| Compound | Symmetry | Case | Method | Remark | Volume [A^3/atom] | experiment |
|---|---|---|---|---|---|---|
| tetragonal Fe-Rh-Zn-Pb compound FeRh4ZnPb2 | No. 123 | - | rVV10 | - | 16.6 | - |
| orthorhombic ordered TiMo0.5W0.5PtAl5 | No. 42 | 5 GPa | PET-OMAD-S (machine-learned potential) | - | 14.5 | - |
| HT-TiPtGe | Pnma | -0.75% biaxial strain in the (001) plane | r2SCAN meta-GGA | - | 15.5 | - |
| KZnP | P-6m2 | - | r2SCAN0+SOC | - | 24.3 | KZnP (P63/mmc): volume 24.48 Å³/atom (diffraction) |
| rhombohedral Cr-Ru-Ir-Ga compound CrRuIrGa | No. 160 | -2% [1-100] uniaxial strain | PET-OMat-S (machine-learned potential) | - | 13.7 | - |
| tetragonal La3Pd2O7 (lanthanum palladium oxide) | No. 139 | - | DFT (PBEsol) | - | 13.5 | - |
| hexagonal Ti2VRuN4 (titanium vanadium ruthenium nitride) | No. 187 | - | MS-PBEl | - | 9.5 | - |
| orthorhombic Cs2PbTe2 (cesium lead telluride) | No. 72 | (001) plane strained biaxially by +1.2% | PET-MAD-S 1.6 (machine-learned potential) | - | 51.9 | - |
| tetragonal Ti-Ni-Pt compound TiNi2Pt | No. 123 | - | DFT (PBEsol) | - | 12.5 | - |
| C15 ZrFe2 | Fd-3m | - | DFT (PBEsol) | - | 13.8 | volume 14.83 Å³/atom (diffraction) |
| rhombohedral Pb3CdSnTe5 (lead cadmium tin telluride) | No. 160 | (0001) plane strained biaxially by +0.8% | DFT (PBEsol) | - | 31.8 | - |
| rock salt gallium telluride | - | - | vdW-DF-cx | - | 25.7 | GaTe (C2/m): volume 29.94 Å³/atom (diffraction) |
| trigonal MgTiF6 (magnesium hexafluorotitanate) | No. 163 | +3% [0001] uniaxial strain | PET-MAD-S 1.6 (machine-learned potential) | - | 12.3 | - |
| orthorhombic V-Fe-Rh-Pt compound VFeRhPt | No. 47 | 3 GPa | MACE-MPA-0 (machine-learned potential) | - | 13.5 | - |
| monoclinic NbPt2S4Se2 | No. 12 | 4.5 GPa | rev-vdW-DF2 | - | 18.6 | - |
| trigonal Be3Zn3S4Te2 | No. 156 | (0001) plane strained biaxially by +0.75% | DFT (PBEsol) | - | 19.5 | - |
| tetragonal Mo-Cr compound MoCr8 | No. 139 | - | DFT (PBEsol) | - | 11.7 | - |
| trigonal InGa5AsSb5 | No. 156 | -1.2% [0001] uniaxial strain | AM05 | - | 28.5 | - |
| tetragonal V4ZrC4 (vanadium zirconium carbide) | No. 87 | - | PET-MAD-S 1.6 (machine-learned potential) | - | 10.7 | - |
| monoclinic C10H8I2N2Pt | No. 15 | - | rVV10 | - | 12.8 | volume 13.24 Å³/atom (295 K, diffraction) |
| hexagonal Hf-Ni compound Hf4Ni3 | No. 191 | - | BEEF-vdW | - | 16.7 | - |
| hexagonal ordered AlSb0.5As0.5 | No. 187 | - | r2SCAN meta-GGA | - | 20.7 | - |
| GaSc2B2P4N | Imm2 | - | r2SCAN meta-GGA | - | 16.2 | - |
| hexagonal Ta4ZnSnC2 (tantalum zinc tin carbide) | No. 187 | - | r2SCAN meta-GGA | - | 15.0 | - |
| cubic NbRh3B (niobium rhodium boride) | No. 221 | - | PET-MAD-S 1.6 (machine-learned potential) | - | 13.6 | - |
| Ni2In-type Mn2Sn | - | AFM, alternating (11-20) planes | DFT (PBEsol) | - | 15.0 | Mn2Sn (P63/mmc): volume 15.48 Å³/atom (diffraction) |
| Sr2La2NiW2O12 | R-3m | - | r2SCAN meta-GGA | - | 12.6 | - |
| Sn4Hg2S3Te3 | Pm | at 1 GPa | DFT (PBEsol) | - | 28.0 | - |
| RbFeO6I | P312 | - | r2SCAN meta-GGA | doubtful: two programs disagree under PBEsol | 15.5 | - |
| tetragonal Mn7CuN2 (manganese copper nitride) | No. 123 | - | DFT (PBEsol) | doubtful | 10.3 | - |
| cubic Ti-Ir-Co-Al compound TiIrCoAl | No. 216 | - | DFT-LDA | - | 12.8 | - |
| In3Al2PSb4 | C2 | -1.5% biaxial strain in the (001) plane | DFT (PBEsol) | - | 29.4 | - |